According to r²SCAN+SOC, AlGaNbTi (Pmmm) has an E_form of -0.4 eV atom⁻¹. According to GGA-PBEsol, CIn2O (R-3m) has an E_form of 0.0 eV atom⁻¹. According to r²SCAN, Pb2SrS3 (Immm) has an E_form of -1.3 eV atom⁻¹. According to WC, Al2Au3Mg4Pd (C2) (remark: doubtful: it includes the strain energy of another functional's geometry) has an E_form of -0.5 eV atom⁻¹. According to vdW-DF-C09, As4Ga3In4Sb3 (R3m) (remark: doubtful: it includes the strain energy of another functional's geometry) has an E_form of -0.1 eV atom⁻¹. At the HSE level, AgI6K2La (P-3m1) shows an E_form of -1.4 eV atom⁻¹. At the PET-MAD-S 1.6 (machine-learned potential) level, As3Ga5P2 (R3m) shows an E_form of -0.5 eV atom⁻¹. At the PET-MAD-S 1.6 (machine-learned potential) level, InGaAl2N3Sb (Pm) shows an E_form of -0.5 eV atom⁻¹. According to LAK, OSeTi2 (P-62m) (remark: doubtful: it includes the strain energy of another functional's geometry) has an E_form of -1.4 eV atom⁻¹. According to vdW-DF3-opt1, CuSbTe (C2/c) (remark: doubtful: it includes the strain energy of another functional's geometry) has an E_form of 0.0 eV atom⁻¹. According to optB88-vdW, BaCaGe4Ni2Ru2 (C222) (remark: doubtful: it includes the strain energy of another functional's geometry) has an E_form of -0.5 eV atom⁻¹. According to rev-vdW-DF2, FNSr2 (R-3m) (remark: doubtful: it includes the strain energy of another functional's geometry) has an E_form of -2.0 eV atom⁻¹. At the SevenNet-l3i5 (machine-learned potential) level, As2OSr4 (I4mm) shows an E_form of -1.6 eV atom⁻¹. At the vdW-DF-cx level, Sn2GeSi7 (Imm2) (remark: doubtful: it includes the strain energy of another functional's geometry) shows an E_form of 0.1 eV atom⁻¹. At the rev-vdW-DF2 level, Sc2Nb2SnGe (Imma) (remark: doubtful: it includes the strain energy of another functional's geometry) shows an E_form of -0.5 eV atom⁻¹. According to GGA-PBEsol, CsCl-type CuPd has an E_form of -0.1 eV atom⁻¹. As measured, it has a formation enthalpy of -25.3 kJ/mol. At the AM05 level, Al2CdSe4 (I-42m) shows an E_form of -0.7 eV atom⁻¹. According to DFT-LDA, Ba4Se3Te (Pmmm) (remark: doubtful: it includes the strain energy of another functional's geometry) has an E_form of -2.0 eV atom⁻¹. According to r²SCAN, MgTe4Zn3 (P-4m2) has an E_form of -0.7 eV atom⁻¹. At the HSE level, B4Mo3 (Immm) shows an E_form of -0.4 eV atom⁻¹. At the r²SCAN level, L12 TiNi3 (Pm-3m) shows an E_form of -0.5 eV atom⁻¹. When TiNi3 (P63/mmc) is measured, the formation enthalpy is -175 kJ/mol, or -0.454 eV/atom (solution calorimetry in liquid Al). At the HSE06+D3(BJ) level, HfPtS6Zr (P3m1) shows an E_form of -1.4 eV atom⁻¹. At the DFT-LDA level, LaRuAs2 (R-3m) (remark: doubtful: it includes the strain energy of another functional's geometry) shows an E_form of -0.8 eV atom⁻¹. According to MACE-MPA-0 (machine-learned potential), GeSe3Zn (R-3) has an E_form of -0.3 eV atom⁻¹.